Calculated properties

As measured, bulk CrSb (P63/mmc) has a band gap of 0 eV (a metal, no gap). GGA-PBE gives the (11-20) surface of NiAs-type CrSb (space group P63/mmc) (3.9 Å film) a theoretical VBM–CBM gap of 0.00 eV.
When SiC (F-43m) is measured, the band gap is 2.4 eV (cubic 3C zincblende). r²SCAN predicts that zinc blende carborundum has a theoretical VBM–CBM gap of 1.75 eV.
GGA-PBE gives the (11-20) face of rhombohedral Ga2In3P2As3 (space group No. 160) (slab thickness = 8.4 Å) a theoretical VBM–CBM gap of 1.09 eV.
LDA predicts that the (100) face of orthorhombic InAuAsCl (space group No. 31) (slab thickness = 8.1 Å) has a theoretical VBM–CBM gap of 0.54 eV.